Simulation summary

According to r²SCANh, In2AlGaS2Se2 (Pm) has a theoretical energy gap of 2.1 eV.
At the M05-2X level, Ca4AsSbO (I4mm) shows a theoretical energy gap of 4.3 eV.
At the HISS level, WVC2 (Pmm2) shows a theoretical energy gap of 0.0 eV.
At the DFT (LDA) level, BaNiGa (P6_3/mmc) shows a theoretical energy gap of 0.0 eV.
At the TPSS level, ScRh2NiB (P4/mmm) (+3% isotropic strain within the (110) plane) shows a theoretical energy gap of 0.0 eV.
At the hybrid DFT (HSE06) level, RbSnSb (R3m) shows a theoretical energy gap of 0.7 eV.
At the r²SCAN+D3(BJ) level, Zn2HgSe2Te (Cm) shows a theoretical energy gap of 0.0 eV.
At the hybrid DFT (HSE06) level, Na3F2Cl (P-3m1) shows a theoretical energy gap of 5.4 eV.
At the vdW-DF3-opt1 level, In5AlP4Sb2 (P3m1) (under uniaxial strain of -1.5% in the [1-100] direction) shows a theoretical energy gap of 0.0 eV.
According to GW (G0W0 from HSE06), InAl2As2Sb (P3m1) has a theoretical energy gap of 1.4 eV.
At the DFT (LDA) level, wurtzite CdTe (P63mc) shows a theoretical energy gap of 0.4 eV. Experimentally, CdTe (P63mc) has a band gap of 1.47 eV (film, UV-Vis absorption).
According to GW (G0W0 from r²SCAN), ordered Mg0.5Zn0.5O (P-4m2) (pressure: 4.5 GPa) has a theoretical energy gap of 4.3 eV. Measurements on Mg0.5Zn0.5O (alloy) find a band gap of 4.5 eV (film).